First-principles data

Br$_{6}$LaNaSr (P3, trigonal), neutral La self-interstitial (La$_{i}$), 27 atoms per supercell
functional: PBEsol+D3
net spin magnetization integrated over the cell: 3 μB
largest atomic spin magnetic moment: 1.173 μB

SnV (I4/mmm, tetragonal)
functional: HSE12s
theoretical E$_{gap}$: 0.00 eV

Br$_{3}$LiPb (P2$_{1}$/m, monoclinic), Li-site Zn (Zn$_{Li}$), 1 out of 6
functional: r2SCAN meta-GGA
cell length a: 6.821 Å
lattice parameter b: 4.496 Å
unit-cell edge length c: 10.70 Å
⟨d⟩ from the doped site to its 4 NNs: 2.436 Å
volume change per atom: 0.068 %

Cr23C6 (Fm-3m), Mn substituting for Cr (3-fold site), 1 in 23
functional: HSE06 hybrid DFT
substitutional energy: 0.93 eV

GeNbTi (P4/nmm, tetragonal)
functional: PET-OMat-S (machine-learned potential)
lowest zone-centre optic mode frequency (negative when imaginary): 94.32 cm⁻¹

AlCu$_{4}$Ti$_{2}$W (P2$_{1}$/m, monoclinic), (010) slab, 5.0 Å thick film
functional: r2SCAN meta-GGA
E$_{surf}$: 2.08 J m⁻²

KOTl (C2/m, monoclinic)
functional: PBEsol+D3(BJ)
remark: doubtful: it includes the strain energy of another functional's geometry
ΔH$_{f}$: -1.10 eV/atom

C$_{6}$Mo$_{2}$Ti$_{3}$W (C2/m, monoclinic), neutral vacant C site (Va$_{C}$) (next to 2 Mo, 3 Ti and 1 W), 36 atoms per supercell, pure elements as reference
functional: PET-MAD-S 1.6 (machine-learned potential)
formation enthalpy: -0.43 eV

Ge$_{5}$Se$_{6}$ (C2/m, monoclinic), Se-site S (S$_{Se}$) (site 1 of 2), 5.56% S doping
functional: DFT-LDA
electronic density of states near the Fermi level (within about 0.4 eV): 0.414 states/eV per atom

PtSn$_{6}$Sr$_{2}$ (P$\bar{3}$m1, trigonal)
functional: PET-MAD-S 1.6 (machine-learned potential)
bulk modulus B: 41 GPa

Ta2WCo9 (P4/mmm), neutral W vacancy, 48-atom cell, from the pure elements
functional: r2SCAN+rVV10
remark: doubtful: it includes the strain energy of another functional's geometry
formation enthalpy: 3.67 eV

Au$_{3}$Sb$_{2}$Sn (I4/mmm, tetragonal), neutral vacant Au site (Va$_{Au}$) (next to 2 Sb and 4 Sn), 30 atoms per supercell
functional: HISS
electronic density of states near the Fermi level (within about 0.4 eV): 0.411 states/eV per atom

β-O$_{3}$Te
functional: PBEsol+D3(BJ)
theoretical widest DOS gap near the Fermi level E$_{F}$: 1.252 eV
theoretical HOMO-LUMO gap: 1.252 eV
experiment: band gap 3.25 eV (VF3-type rhombohedral (phase I, beta-O3Te), powder)

Ag6Mo2O7F3Cl (P3m1), H substituting for O (site 2 of 3), 1 in 14
functional: GGA-PBEsol
theoretical widest DOS gap near the Fermi level E$_{F}$: 1.258 eV
theoretical HOMO-LUMO gap: 0.366 eV

Si$_{4}$TaTi$_{3}$ (Cmc2$_{1}$, orthorhombic)
functional: HSE06 hybrid DFT
theoretical E$_{gap}$: 0.00 eV

Cr$_{2}$N$_{5}$Zr$_{3}$ (C2/m, monoclinic), (100) slab, 4.4 Å thick film
functional: r2SCAN meta-GGA
remark: doubtful: the cell isn't fully relaxed
electronic density of states near the Fermi level (within about 0.2 eV): 0.380 states/eV per atom
spin polarization around the Fermi energy: -1.23 %
largest atomic spin magnetic moment: 2.679 μB

As$_{5}$In$_{7}$Sb$_{2}$ (Immm, orthorhombic), neutral vacant In site (Va$_{In}$) (site 3 of 4), 28 atoms per supercell
functional: r2SCAN meta-GGA
average outward displacement of the defect's nearest neighbors: 0.080 Å
largest displacement of a host atom: 0.149 Å

BiSO3F (P21/m), (010) surface, 14.2 Å film
functional: DFT-LDA
E$_{vac}$ − E$_{VBM}$: 6.25 eV

Au$_{5}$CuMn (P4/mmm, tetragonal), neutral Mn self-interstitial (Mn$_{i}$), 28 atoms per supercell, pure elements as reference
functional: r2SCAN meta-GGA
formation enthalpy: -0.41 eV

Sc6RuGe2 (P-62m), (10-10) surface, 12.5 Å film
functional: GGA-PBEsol
E$_{vac}$ − E$_{F}$: 3.09 eV

As$_{4}$Ca$_{2}$CuPt$_{3}$ (C222, orthorhombic)
functional: HISS
electronic density of states near the Fermi level (within about 0.4 eV): 0.266 states/eV per atom

AuInMg, (110)-cut slab, thickness ≈ 9 Å, Hg substituted for the outermost Au
functional: optB88-vdW
theoretical E$_{gap}$: 0.00 eV

Br$_{3}$Cs (R$\bar{3}$m, rhombohedral), Br-site S (S$_{Br}$) (2-fold site), 1 out of 24
functional: GGA-PBEsol
theoretical widest DOS gap near the Fermi level E$_{F}$: 1.203 eV
theoretical HOMO-LUMO gap: 0.000 eV

Co$_{2}$Ga$_{2}$Ge (P$\bar{3}$m1, trigonal), (10$\bar{1}$0) slab, 13.7 Å thick film
functional: HSE06 hybrid DFT
E$_{vac}$ − E$_{F}$: 4.58 eV